Calculated properties

V3Os [Fm-3m], element: N | r2SCAN meta-GGA | computed E$_{g}$ (N-filled): 0.00 eV
Li2Ni3F12 [P2] | r2SCAN meta-GGA | computed VBM–CBM gap: 0.62 eV
intermetallic HoPd4Au2Tl [I4/mmm] | vdW-DF3-opt2 | atomic volume: 17.3 A^3/atom
HoNi2Ge2 (holmium nickel germanide) [I4/mmm] | r2SCAN meta-GGA | mass per unit volume: 9.03 g/cc | energy above the lowest-energy combination of other phases: -41 meV atom⁻¹ | N(E$_{F}$): 0.60 per eV per atom
FeO [I4/m] | r2SCAN+U | maximum atomic magnetic moment μ$_{max}$: 3.34 μB | spontaneous magnetization: 0.00 T | energy change from FM to the most stable non-FM ordering: -58 meV per magnetic atom; vs experimental value: FeO (Fm-3m): ordered moment = 4.03 μB (for Fe, for the composition Fe₀.₉₉O, at 8 K, by neutron diffraction, on a powder)
CuMn$_{2}$PN$_{4}$ [I$\bar{4}$2m] | r2SCAN meta-GGA | net magnetic moment μ: 1.00 μB per atom
Sn2P2O7 [Fdd2] | r2SCAN meta-GGA | mass per unit volume: 3.53 g/cc | energy above the lowest-energy combination of other phases: 21 meV atom⁻¹ | energy of cohesion: 5.06 eV/atom; vs experimental value: Sn2P2O7 (amorphous): density = 4.009 g/cm³ (288.6 K)
NiBe$_{5}$ [F$\bar{4}$3m] | r2SCAN meta-GGA | formation energy per atom: -0.24 eV/atom
SmAgAs$_{2}$ [Pnma] | r2SCAN meta-GGA | mass per unit volume: 7.94 g/cc | energy above the lowest-energy combination of other phases: 4 meV atom⁻¹ | N(E$_{F}$): 0.11 per eV per atom
Li$_{4}$AuAs$_{2}$ [C2/m] | r2SCAN meta-GGA | atomic volume: 16.3 A^3/atom
TlCdBr$_{3}$ [Pm$\bar{3}$m] | HSEsol | formation energy per atom: -0.88 eV/atom
KSe [P$\bar{6}$2m] | r2SCAN meta-GGA | mass per unit volume: 2.82 g/cc | energy above the lowest-energy combination of other phases: -35 meV atom⁻¹ | energy of cohesion: 2.81 eV/atom
NiSbP [Cc] | HSE06 hybrid DFT | computed smallest direct band-gap energy E$_{g}$,dir: 1.24 eV
LuAlF$_{6}$ [P$\bar{3}$1c] | r2SCAN meta-GGA | formation energy per atom: -4.09 eV/atom
TaNi [P4/mmm] | r2SCAN meta-GGA | atomic volume: 14.2 A^3/atom
BPS$_{4}$ [I$\bar{4}$] | an optimally tuned hybrid | computed VBM–CBM gap: 4.00 eV; vs experimental value: BPS4 (alloy, Ibam): band gap = 3.3 eV (UV-vis-NIR spectroscopy)
ScOs2Ga [Fm-3m] | DFT (PBE) | atomic volume: 15.4 A^3/atom
CrPSe$_{3}$ [Cmc2$_{1}$] | r2SCAN meta-GGA | maximum atomic magnetic moment μ$_{max}$: 2.90 μB | spontaneous magnetization: 0.30 T | energy change from FM to the most stable non-FM ordering: 1 meV per magnetic atom; vs experimental value: CrPSe3 (C2/m): ordered moment = 3.2 μB (for Cr, 25 K, neutron powder diffraction)
BaCrF4 [R3] | the learned potential PET-OMATPES, at its own relaxed structure and not DFT's | equilibrium volume predicted by a machine-learned interatomic potential: 17.41 A^3/atom | MLIP formation energy (MLIP-relaxed structures): -3.467 eV/atom | energy relative to competing phases from a machine-learning potential at its own optimized geometries: 63 meV atom⁻¹
Rb$_{2}$GeSe$_{3}$ [C2/m] | HSEsol | computed smallest direct band-gap energy E$_{g}$,dir: 2.55 eV | mass per unit volume: 3.92 g/cc | energy above the lowest-energy combination of other phases: -21 meV atom⁻¹
Dy$_{2}$O$_{2}$IBr [P4mm] | HSE06 hybrid DFT (remark: 4f levels left out) | computed VBM–CBM gap: 4.51 eV
O3-LiCrO$_{2}$ | PBEsol+U+V | fraction of d character at the top of the valence band in PBEsol+U+V: 24 % | average linear-response Hubbard U: 6.19 eV | average metal–ligand intersite Hubbard V from linear response: 0.93 eV
Mg$_{2}$ZnS$_{2}$Br$_{2}$ [P3m1] | r2SCAN+rVV10 | atomic volume: 21.9 A^3/atom
K3GaF4 [R3m] | r2SCAN+rVV10 | net magnetic moment μ: 0.00 μB per atom